Simulation summary

Crystal, Symmetry, Case, Theory, Result, experimental value
CsC9(010), "C2/m, no. 12", -, DFT (r2SCAN), surface energy 0.20 J/m2, -
stannite-type CuZn2InS4, -, -, hybrid DFT (HSE06), magnetic moment 0.00 μB/atom, -
Cm2MoO6, P212121, -, r2SCAN+U, largest atomic moment 6.35 μB; magnetisation 0.00 T; lead of parallel spins over the best other order -6 meV per magnetic atom, -
AuAs2, "Pbcn, no. 60", -, DFT (r2SCAN), bulk modulus 50 GPa, -
CuZn2AlS4, "Pc, no. 7", -, hybrid DFT (HSE06), theoretical band gap 3.11 eV, -
OsBe5, F-43m, (111) surface, DFT (r2SCAN), surface energy 1.67 J/m2, -
CsLa2AgSe4, "Cmcm, no. 63", -, hybrid DFT (HSE06), theoretical band gap 2.11 eV, -
Hf2ReRh, "Fm-3m, no. 225", -, DFT (r2SCAN), volume 17.2 Å³/atom, -
Bi2CdO4, "C2/m, no. 12", -, r2SCAN+D4, formation energy -1.31 eV/atom, -
La6Zr3N10, "C2/m, no. 12", -, DFT (r2SCAN), formation energy -1.59 eV/atom, -
B2AsP, I-42d, interstitial H, the study of a defect in HSE06 (with r2SCAN's lattice and size correction), "defect's donor level by HSE06, below the conduction-band bottom 0.81 eV; defect's acceptor level by HSE06, above the valence-band top 1.05 eV; defect's deepest level by HSE06, from the nearer band edge 0.81 eV; formation energy of interstitial H⁺ at the valence-band top, from H2 gas, by HSE06 2.34 eV", -
YNiF5, "C2/c, no. 15", -, DFT (r2SCAN), bulk modulus 101 GPa, -
Ti2Ge3Si, "Pmma, no. 51", -, DFT (r2SCAN), volume 15.6 Å³/atom, -
La3OsIr2In3, P-62m, (11-21) surface, DFT (r2SCAN), adsorption energy of whole CH4 in r2SCAN -0.15 eV, -
TiInB, "Cmmm, no. 65", -, DFT (r2SCAN), theoretical band gap 0.00 eV, -
K4CuCl5, "P2/c, no. 13", -, "derived from HSE06, and from the study of self-trapping (r2SCAN, with the carrier's self-interaction removed), with any spin-orbit correction", "theoretical band gap, with any spin-orbit shift, less the depth of the self-trapped hole's level 2.54 eV", -
HfNi4Si2, P42/mnm, "(100) surface, no spin", DFT (r2SCAN), surface energy 2.44 J/m2, -
B2 AuZn, "Pm-3m, no. 221", -, DFT (r2SCAN), volume 15.6 Å³/atom, volume 16.23 Å³/atom (diffraction)
Sn2GeN4, Fd-3m, -, hybrid DFT (HSE06), theoretical band gap 2.03 eV, -
Hf12GaC9Bi6, P-31m, -, DFT (r2SCAN), density 11.46 g/cm³; energy above competing phases 48 meV/atom; cohesive energy 6.55 eV/atom; states at Fermi level 0.26 per eV per atom, -
Pd4GaAl4, "R-3m, no. 166", -, DFT (PBEsol), bulk modulus 149 GPa, -
Ag2MnGaSe4, I-4, -, r2SCAN+rVV10, magnetic moment 0.50 μB/atom, -
K5La4HO8(010), "P-1, no. 2", -, DFT (r2SCAN), surface energy 0.69 J/m2, -
Gd2IrO6, P321, -, hybrid DFT (HSE06), theoretical band gap 1.98 eV, -
Bi10PdO9Br10, "P-4, no. 81", -, r2SCAN+rVV10, formation energy -1.12 eV/atom, -
TiVO4(OH), "Pnma, no. 62", -, r2SCAN+U+rVV10, magnetic moment 0.00 μB/atom, -
Co2RhPt, P2/m, -, DFT (r2SCAN), magnetic moment 1.35 μB/atom, -
rock-salt AlN, -, -, DFT (r2SCAN), density 4.14 g/cm³; cohesive energy 5.65 eV/atom, "AlN (P63mc): cohesive energy 5.76 eV per atom (heats of formation); AlN (phase not stated): density 3.26 g/cm³ (298 K, hexagonal)"
Na4Pt7Ga6(211), "Im-3m, no. 229", another cut, DFT (r2SCAN), surface energy 0.97 J/m2, -
Cs2Pt3(0001), "R-3m, no. 166", -, DFT (r2SCAN), surface energy 0.03 J/m2, -
K6Sc3Sb7Se18, "P-31m, no. 162", no spin, r2SCAN+rVV10, density 4.68 g/cm³; cohesive energy 3.54 eV/atom, -
TlBi8Ga14IrO36, "P2, no. 3", -, r2SCANh, magnetic moment 0.00 μB/atom, -